DFT results

- orthorhombic Ga$_6$Co$_5$Mn (space group Immm, orthorhombic): r2SCAN total magnetic moment per atom 0.56 μ_B/atom
- trigonal InCu$_2$AgCo$_2$ (space group P3m1, trigonal): MS-B86bl total magnetic moment per atom 0.51 μ_B/atom
- Sr2CoB2O6 (space group C2/m), +3% biaxial strain in the (001) plane, other dimensions held: r2SCAN total magnetic moment per atom 0.27 μ_B/atom
- orthorhombic MnB$_4$ (space group Immm, orthorhombic), applied [001]–[100] shear of +1.5%: v2-sregTM total magnetic moment per atom 0.12 μ_B/atom
- rhombohedral Co$_3$Ge$_2$S$_2$ (space group R$\bar{3}$m, rhombohedral): BLYP total magnetic moment per atom 0.13 μ_B/atom
- trigonal Pt$_7$Co$_2$ (space group P$\bar{3}$1m, trigonal): r2SCAN total magnetic moment per atom 0.70 μ_B/atom
- MnNiV2O7 (space group C2), -3% uniaxial strain along [001]: PBEsol (remark: not the ground state) total magnetic moment per atom 0.64 μ_B/atom
- tetragonal Ag$_4$Cu$_4$Ru (space group I4/mmm, tetragonal): HISS total magnetic moment per atom 0.20 μ_B/atom
- trigonal AlFeCo$_7$Ta$_3$ (space group P3m1, trigonal): LDA total magnetic moment per atom 0.31 μ_B/atom
- tetragonal AuRhV (space group I4mm, tetragonal), constrained to the NbRhAu lattice: vdW-DF-cx total magnetic moment per atom 0.10 μ_B/atom
- Mn4FePtNi4 (space group P4mm): PBEsol+SOC total magnetic moment per atom 1.95 μ_B/atom
- trigonal VSn$_2$S$_3$Te$_3$ (space group P3m1, trigonal): PBEsol+SOC total magnetic moment per atom 0.15 μ_B/atom
- NiAgB2Br8 (space group P-3m1): revTPSS total magnetic moment per atom 0.08 μ_B/atom
- tetragonal Fe$_2$USi$_2$ (space group I4/mmm, tetragonal), under biaxial strain of +1.5% in the (001) plane: LDA (VWN) total magnetic moment per atom 0.00 μ_B/atom
- monoclinic PtCo$_3$Fe (space group P2$_1$/m, monoclinic), under biaxial strain of +0.75% in the (001) plane: HISS (remark: doubtful: the cells may be in different spin or electronic states, so their differences needn't come from the stated change) total magnetic moment per atom 1.90 μ_B/atom
- tetragonal Ni$_2$CoTiGe$_2$ (space group P4mm, tetragonal), constrained to the TiPdNi$_2$Ge$_2$ lattice: r2SCAN (remark: doubtful: two programs disagree under PBEsol) total magnetic moment per atom 0.56 μ_B/atom
- FeCo3Pd4Ni6 (space group Pm): PBEsol total magnetic moment per atom 0.95 μ_B/atom
- cubic CoTi (space group Pm$\bar{3}$m, cubic): LDA (VWN) (remark: doubtful) total magnetic moment per atom 0.00 μ_B/atom
- orthorhombic Co$_{13}$Rh$_3$ (space group Cmm2, orthorhombic), under biaxial strain of -2% in the (010) plane: PBEsol total magnetic moment per atom 1.37 μ_B/atom
- Heusler AlFe$_2$Ti: r2SCAN+SOC total magnetic moment per atom 0.24 μ_B/atom; vs measured: AlFe2Ti (phase not stated): saturation moment per atom = 0.0275 μB (4.2 K)
- tetragonal Fe$_2$CrCSn (space group P4/mmm, tetragonal): LDA total magnetic moment per atom 0.78 μ_B/atom
- trigonal Mn$_2$PbF$_6$ (space group P$\bar{3}$1m, trigonal), constrained to the PbCo$_2$F$_6$ lattice: MS-PBEl total magnetic moment per atom 1.11 μ_B/atom
- tetragonal ZnFe$_6$Ge (space group P4/mmm, tetragonal): PBEsol total magnetic moment per atom 1.71 μ_B/atom
- hexagonal PtCoFe (space group P6$_3$/mmc, hexagonal), at 4.5 gigapascals: PBEsol+SOC total magnetic moment per atom 1.60 μ_B/atom
- orthorhombic CoMnB$_2$ (space group Pmc2$_1$, orthorhombic), at 6 gigapascals: HSE06 (remark: doubtful: the cell isn't fully relaxed) total magnetic moment per atom 1.16 μ_B/atom; vs measured: Co0.5Mn0.5B (alloy, Pnma) at ambient pressure: saturation moment per atom = 0.4245 μB (VSM)
- tetragonal Ni$_3$CoRu$_6$ (space group P4mm, tetragonal): r2SCAN (remark: doubtful) total magnetic moment per atom 0.46 μ_B/atom
- rhombohedral GdNaSe$_2$ (space group R$\bar{3}$m, rhombohedral): LDA (VWN) total magnetic moment per atom 1.75 μ_B/atom
- trigonal UNa$_2$F$_6$ (space group P321, trigonal): PBEsol+SOC total magnetic moment per atom 0.18 μ_B/atom
- orthorhombic TlFe$_2$Te$_3$ (space group Cmcm, orthorhombic), uudd state: HSE06 total magnetic moment per atom 0.00 μ_B/atom
- AlB2-type CrB$_2$ (space group P6/mmm, hexagonal), [0001] axis strained by +1%, remaining dimensions unchanged: rVV10 total magnetic moment per atom 0.00 μ_B/atom
- trigonal PtVS$_3$Se (space group P3m1, trigonal), ferromagnetic (0001) sheets with alternating magnetization: rev-vdW-DF2 total magnetic moment per atom 0.00 μ_B/atom
- trigonal Mn$_2$ScCaGe$_2$ (space group P$\bar{3}$m1, trigonal): r2SCAN-L total magnetic moment per atom 1.16 μ_B/atom